Calculated properties

With MACE-MPA-0 (machine-learned potential), we obtain for TiSnSi2O8 (space group Immm, #71) a volume per atom of 9.7 A^3/atom.
With GGA-PBEsol, we obtain for RhCo6Ni (space group Pm, #6) a formation energy from the elements of 0.05 eV atom⁻¹.
With PET-MAD-S 1.6 (machine-learned potential), we obtain for CdZn3S4 (space group P3m1, #156) a second-order elastic constant C44 of 21.75 GPa.
Calculations on TiNb5CN5 (space group P3m1, #156) (pressure: 8 GPa) with r²SCAN yield a lattice constant a of 3.075 Å, a c-axis lattice parameter of 15.22 Å, a density of 7.920 g/cm^3, a mean NN distance of 2.159 Å and an average of the 6 shortest interatomic distances from the Ti site of 2.125 Å.
With BLYP, we obtain for TaTi3Si2Ge2 (space group Pmmm, #47) a formation energy from the elements of -0.20 eV atom⁻¹.
Calculations on W2PtNi (space group Pmmm, #47) with r²SCAN yield an electronic density of states near the Fermi level (within about 0.2 eV) of 0.742 states/eV per atom and an average Fermi velocity of 3.773 10⁵ m/s.
Experiment gives AlAs (F-43m) a volume of 22.67 Å³/atom (diffraction). Calculations on WZ aluminium arsenide with GGA-PBEsol yield a volume per atom of 22.9 A^3/atom.
With optB88-vdW, we obtain for SiGe (space group P63/mmc) a bulk elastic modulus of 60 GPa.
Calculations on SnMoS2Se2 (space group P3m1) (-0.8% biaxial strain in the (0001) plane) with LDA yield a volume per atom of 20.1 A^3/atom.
Calculations on SnGe (space group P63mc) (+2.4% biaxial strain in the (11-20) plane) with GFN1-xTB (tight binding) yield a lowest Γ-point phonon frequency excluding acoustic modes (imaginary reported as negative) of 33.54 cm^-1.
Calculations on Li2MnF6 (lithium hexafluoromanganate(IV)) (space group P-3m1, #164) (+1% (0001) biaxial strain) with GGA-PBEsol (remark: doubtful) yield a hole effective mass (harmonic mean over directions) of 5.550 mₑ.
Calculations on TaW2Mo (space group Pmmm, #47) with GGA-PBEsol yield a lattice constant a of 3.176 Å, a b-axis lattice constant of 4.476 Å, a c-axis lattice parameter of 4.505 Å, a density of 16.71 g/cm^3 and a mean NN distance of 2.744 Å.
Experimentally, unstrained Si3N4 (amorphous) has a band gap of 5.0 eV (approximate value). Calculations on beta-trisilicon tetranitride (-0.5% (10-10) biaxial strain) with PBE0@PBE yield a computed bandgap of 6.55 eV.
Calculations on In2ZnF4 (space group I4/mmm, #139) with HSE06 yield a computed bandgap of 3.42 eV.
In the lab, Th2BiN2 (I4/mmm) at ambient pressure shows a volume of 22.62 Å³/atom (diffraction). With PET-OMat-S (machine-learned potential), we obtain for Th2BiN2 (space group I4/mmm, #139) (pressure: 1 GPa) a volume per atom of 23.3 A^3/atom.
Calculations on NaCuH2S2 (space group Pccm, #49) (-1% (010) biaxial strain) with r²SCAN yield a lattice constant a of 4.639 Å, a b-axis lattice constant of 6.612 Å, a c-axis lattice parameter of 6.314 Å, a density of 2.618 g/cm^3, a mean NN distance of 1.758 Å and a minimum first-shell coordination distance d_min of S of 1.353 Å.
Calculations on Fe7Co4Ni3 (space group P4/mmm) (at 8 GPa) with r²SCAN+rVV10 yield a computed bandgap of 0.00 eV.
Calculations on BiSbTe3 (space group R3m, #160) with PBE+D3(BJ) yield a lattice constant a of 4.329 Å, a c-axis lattice parameter of 30.10 Å, a density of 7.278 g/cm^3 and a mean NN distance of 3.062 Å.
With GGA-PBE, we obtain for Zn4GeSiO8 (space group I-4, #82) a m_e* of 0.30 mₑ.
With SevenNet-0 (machine-learned potential), we obtain for Ba2TaSnO6 (space group P4/mmm, #123) (+4.5% (001) biaxial strain) an E_strain of 49.61 meV per atom and a half-trace of the in-plane stress tensor (compression negative) of 11.43 GPa.
With HSEsol, we obtain for ScInO3 (space group R3c, #161) (-0.5% (10-10) biaxial strain) a computed smallest valence-to-conduction band gap at the same k-point of 4.367 eV.
With r²SCAN, we obtain for Pb6S5Se (space group C2/m, #12) (-1.5% (001) biaxial strain) a computed bandgap of 0.43 eV.
With r²SCAN+rVV10, we obtain for As2Te (space group Cmce) (at 6 GPa) (remark: doubtful: the average over energy may be far from the value at the Fermi level itself, and can even change the other way) an electronic density of states near the Fermi level (within about 0.4 eV) of 0.361 states/eV per atom.
Experimentally, PdPb2 (I4/mcm) has a = 6.84, c = 5.82 Å (CuAl2 type (C16)). With r²SCAN, we obtain for PdPb2 (space group I4/mcm, #140) a lattice constant a of 6.934 Å, a c-axis lattice parameter of 5.914 Å, a density of 12.16 g/cm^3, a mean NN distance of 2.977 Å, a minimum first-shell coordination distance d_min of Pb of 2.987 Å and a maximum distance from Pb to its first-shell neighbors of 3.724 Å.